Simulation summary

compound; symmetry; system; theory; remark; result; observed
La2ThScNi4; P21/m, monoclinic; -; r2SCAN meta-GGA; -; incompressibility 60 GPa; -
YNiGa2; Cmcm, orthorhombic; compare: structure; DFT-LDA; -; "DFT-LDA atomic volume 16.15 Å³ per atom; E_f (LDA) -0.725 eV per atom"; volume 17.18 Å³/atom (diffraction)
MnCoPt2; P2/m, monoclinic; (001) facet, slab: large; learned potential, on a structure that it relaxed and DFT didn't; -; "E_ads(O) from an ML potential on its own relaxed geometry without DFT relaxation 0.24 eV; MLIP adsorption energy of CO at the MLIP-relaxed geometry, without DFT relaxation -1.11 eV; adsorption energy difference (O minus CO) from a machine-learning interatomic potential at its own optimized geometry without DFT reoptimization 1.36 eV"; -
Ca8Ge11MoO32; C2, monoclinic; -; r2SCAN meta-GGA; -; "density ρ 4.68 g/cm^3; energy above the lowest-energy combination of other phases 35 meV per atom; cohesive energy 5.36 eV per atom"; -
MnO2; Pa-3, cubic; -; r2SCAN meta-GGA; -; net magnetic moment μ 0.00 μB/atom; -
Cu3Re2O9; P21/m; -; r2SCAN meta-GGA; -; "density ρ 5.79 g/cm^3; energy above the lowest-energy combination of other phases 36 meV per atom; cohesive energy 5.04 eV per atom; total density of states (TDOS) at EF 0.22 per eV per atom"; -
LaCu2Si2; I4/mmm, tetragonal; (103) facet; r2SCAN meta-GGA; -; work function 3.84 eV; -
ordered OsGa0.5Al1.5; C2, monoclinic; (001) facet; r2SCAN+rVV10; may be polar; E_surf 2.39 J m-2; -
Hg6Cd11SnSe6S12; P1; no spin; r2SCAN+rVV10; -; heat of formation -0.54 eV per atom; -
LiSrBiMoO6; R3; -; r2SCAN meta-GGA; -; heat of formation -2.20 eV per atom; -
ZnBe4Se5; P21, monoclinic; -; DD-r2SCANH with spin-orbit coupling; -; calculated Eg 4.26 eV; -
InNHCl; P21/c; (100) surface; r2SCAN+rVV10; -; "semilocal IP 6.66 eV; semilocal electron affinity χ = E_vac − EC 3.76 eV"; -
Sr8Bi3SbO18; P-1, triclinic; -; r2SCAN meta-GGA; -; volume 15.2 Å³ per atom; -
Co2BeAl; Fm-3m, cubic; -; r2SCAN meta-GGA; -; volume 10.0 Å³ per atom; -
Li3CuS2; Ibam, orthorhombic; point defect Ni(Cu); the study of a defect (r2SCAN, against HSE06's band edges); -; defect formation energy (DFE) with EF at the center of the band gap, under defect-favoring growth conditions 1.08 eV; -
MnHfO4(AsO4); P21/m, monoclinic; -; r2SCAN+rVV10; -; volume 16.4 Å³ per atom; -